Calculations on GeSiN2O (space group Cc) (+1.5% biaxial strain in the (001) plane) with GGA-PBE yield a unit-cell parameter a of 9.349 angstrom, a unit cell dimension b of 5.770 angstrom, a c-axis length of 5.012 angstrom, a density of 3.556 g/cm3, a mean nearest-neighbor separation of 1.713 angstrom and a shortest O–neighbor distance in the first coordination shell of 1.643 angstrom.

Calculations on Ga3AlSb4 (space group Amm2) (+1% uniaxial strain along [010]) with LDA yield a unit-cell parameter a of 4.300 angstrom, a unit cell dimension b of 8.683 angstrom, a c-axis length of 12.08 angstrom, a density of 5.326 g/cm3, a mean nearest-neighbor separation of 2.631 angstrom and a shortest Ga–neighbor distance in the first coordination shell of 2.628 angstrom.

With PBE+U, we obtain for F$_{3}$MnNaO (space group P2$_{1}$) a unit-cell parameter a of 5.382 angstrom, a unit cell dimension b of 4.844 angstrom, a c-axis length of 5.825 angstrom and a β (conventional cell) of 104.1 deg.

With GGA-PBE, we obtain for Al$_{2}$Ga$_{2}$Ni$_{7}$ (space group P$\bar{6}$m2) a unit-cell parameter a of 4.009 angstrom, a c-axis length of 9.853 angstrom, a density of 7.317 g/cm3, a mean nearest-neighbor separation of 2.376 angstrom, a shortest Ni–neighbor distance in the first coordination shell of 2.315 angstrom and a longest Ni bond length in the first coordination shell of 2.703 angstrom.

With GGA-PBE, we obtain for moissanite-6H (carborundum) (+0.5% uniaxial strain along [11-20]) a unit-cell parameter a of 3.096 angstrom, a c-axis length of 15.18 angstrom, a density of 3.160 g/cm3, a mean nearest-neighbor separation of 1.895 angstrom, a shortest Si–neighbor distance in the first coordination shell of 1.895 angstrom and a longest Si bond length in the first coordination shell of 1.904 angstrom. In the lab, unstrained SiC (6H, P63mc) shows a = 3.082, c = 15.112 Å and a density of 3.211 g/cm³ (theoretical full density).

With r²SCAN, we obtain for thortveitite-type manganese(II) pyrovanadate (+2% biaxial strain in the (100) plane) (remark: doubtful) a unit-cell parameter a of 6.272 angstrom, a longest Mn bond length in the first coordination shell of 2.195 angstrom and an ε$_{⊥}$ (normal to the (100) plane) of -2.072 %. In the lab, Mn2V2O7 (beta, monoclinic, C2/m) shows a = 6.713, b = 8.725, c = 4.969 Å (diffraction, on the paper's own axes).

Calculations on FeNi$_{6}$Pt (space group Cmcm) with GGA-PBEsol yield a unit-cell parameter a of 7.103 angstrom, a unit cell dimension b of 10.02 angstrom, a c-axis length of 5.021 angstrom, a density of 11.21 g/cm3, a mean nearest-neighbor separation of 2.469 angstrom and a shortest Fe–neighbor distance in the first coordination shell of 2.458 angstrom.

With GGA-PBEsol, we obtain for a freestanding sheet of germanium monoselenide (GeSe) (+2.4% uniaxial strain along a shortest lattice vector) a unit-cell parameter a of 4.039 angstrom, a unit cell dimension b of 3.983 angstrom, a mean nearest-neighbor separation of 2.497 angstrom, a vertical distance between the top and bottom atoms of 2.651 angstrom, a shortest Ge–neighbor distance in the first coordination shell of 2.497 angstrom and a longest Ge bond length in the first coordination shell of 2.705 angstrom.

Calculations on L10 IrV (+1.5% biaxial strain in the (001) plane) with GGA-PBEsol yield a unit-cell parameter a of 2.762 angstrom, a c-axis length of 3.593 angstrom, a density of 14.74 g/cm3, a mean nearest-neighbor separation of 2.653 angstrom, a shortest V–neighbor distance in the first coordination shell of 2.653 angstrom and a longest V bond length in the first coordination shell of 2.762 angstrom. When unstrained IrV (P4/mmm) is measured, a = 2.77, c = 3.651 Å (diffraction).

Calculations on NiAl7 (space group I4/mmm) (+3.6% biaxial strain in the (001) plane) with GGA-PBEsol yield a unit-cell parameter a of 4.062 angstrom, a c-axis length of 15.28 angstrom, a density of 3.260 g/cm3, a mean nearest-neighbor separation of 2.731 angstrom, a shortest Ni–neighbor distance in the first coordination shell of 2.685 angstrom and a longest Ni bond length in the first coordination shell of 2.872 angstrom.

Calculations on LaNO$_{2}$Zr (space group Pmma) (at 10 GPa) with r²SCAN yield a unit-cell parameter a of 5.888 angstrom, a unit cell dimension b of 3.920 angstrom, a c-axis length of 5.934 angstrom, a density of 6.696 g/cm3, a mean nearest-neighbor separation of 2.126 angstrom and a shortest La–neighbor distance in the first coordination shell of 2.407 angstrom.

Calculations on paraelectric lithium metatantalate with GGA-PBEsol yield a unit-cell parameter a of 5.183 angstrom, a c-axis length of 13.66 angstrom, a density of 7.392 g/cm3, a mean nearest-neighbor separation of 1.971 angstrom, a shortest Ta–neighbor distance in the first coordination shell of 1.981 angstrom and a longest Ta bond length in the first coordination shell of 1.981 angstrom. Experiment gives LiTaO3 (R-3c) a = 5.22, c = 13.763 Å (trigonal). Experiment gives LiTaO3 (3m, R3c) a density of 7.45 g/cm³ (single crystal).